1. AlNbO4 (P21), (100) surface, t_film = 4.9 Å: PBEsol surface energy per unit area 1.07 J m-2
2. fcc Sc: SCAN calculated Eg 0.00 eV; vs lab value: Sc (P63/mmc): band gap 0 eV (a metal, no gap)
3. CrB4 (Immm), vanadium at the Cr position, with 25% vanadium: RPBE density of states N(E) averaged over approximately EF ± 0.4 eV 0.190 states/eV per atom
4. SiO2, film, in (110) orientation,, around 9 angstroms thick, outermost oxygen swapped out for sulfur: PBEsol nearest-neighbor distance averaged over all atoms 1.808 Å, thickness excluding van der Waals radii 9.492 Å, substituent–host nearest-neighbor distance in the film 2.119 Å